Computed values

Within PBE+D3, Ga2SeS in P3m1 is found to have a computed minimum direct band gap of 1.368 eV.

monoclinic ordered WS₁.₅Se₀.₅ in Pm was studied in HSE06@PBE, where its computed minimum direct band gap equals 2.028 eV.

Within PBEsol, a (001)-oriented film of rubidium bromide (approximately 10 Å thick, with K on the outermost Rb sites) is found to have a computed minimum direct band gap of 4.261 eV.

The (010) surface of InGa2N3 in Imm2 (20.0 Å film) was studied in HSE06@PBE, where its computed minimum direct band gap equals 1.635 eV.

The (11-20) surface of YAlO3 in R-3c (10.6 Å film) was studied in WC, where its computed minimum direct band gap equals 4.146 eV.

Within PBE, the (112̄0) surface plane of rhombohedral GaAlO₃ (gallium aluminum oxide) in R3c (t_film = 9.8 Å) is found to have a computed minimum direct band gap of 2.252 eV. In experiments on GaAlO3 (alloy, R-3c), the band gap is 6.45 eV (film, XPS energy-loss onset).

Within r2SCAN, the (010) surface plane of orthorhombic InAl₂Sb₃ (indium aluminum antimonide) in Imm2 (t_film = 13.5 Å) is found to have a computed minimum direct band gap of 1.500 eV.

Within PBE+D3(BJ), cubic ordered Sn₀.₅Ge₀.₅(110) surface in F4̄3m (4.3 Å film with H-terminated surfaces) is found to have a computed minimum direct band gap of 1.851 eV.